DFT results

Fe3Ge2 (P-6m2, no. 187) was studied in r²SCAN, where its density of states within about 0.2 eV of the Fermi level equals 0.494 states/eV per atom, its spin polarisation near the Fermi level equals -36.44 % and its largest spin moment on one atom equals 2.733 μB.
Within GGA-PBE, zirconium germanate (ZrGeO4) (Cmmm, no. 65) (remark: without LO-TO splitting) is found to have a highest zone-center phonon of 747 cm⁻¹. When ZrGeO4 (I41/a) is measured, the highest zone-centre phonon is 802 cm⁻¹ (powder, Raman spectroscopy).
Bi3AlO6 (R3, no. 146) (+1.5% biaxial strain parallel to (0001)) was studied in PET-OMAD-S+D3(BJ) (machine-learned potential), where its energy relative to the unstrained cell equals 3.531 meV/atom and its mean in-plane stress, positive in tension equals 2.919 GPa.
Sc2OSeTe (R3m, no. 160) was studied in r²SCAN+rVV10, where its density of states within about 0.2 eV of the Fermi level equals 0.105 states/eV per atom.
LuAuSSe (I41md, no. 109) was studied in r²SCAN, where its formation energy equals -1.20 eV per atom.
Na6CSe (P-6m2, no. 187) was studied in GGA-PBEsol, where its lattice constant a equals 4.868 Å, its lattice constant c equals 8.750 Å, its density equals 2.116 g/cm³ and its mean distance to the nearest neighbour equals 2.660 Å.
InLiO (P4/mmm, no. 123) (+0.5% biaxial strain parallel to (001)) was studied in LDA (remark: without LO-TO splitting), where its highest zone-center phonon equals 386 cm⁻¹.
Ca7FePt2O12 (R32, no. 155) was studied in r²SCAN, where its theoretical gap between filled and empty bands at the mesh's k-points, which can be wider than the band gap (0 if under 0.1 eV) equals 0.49 eV.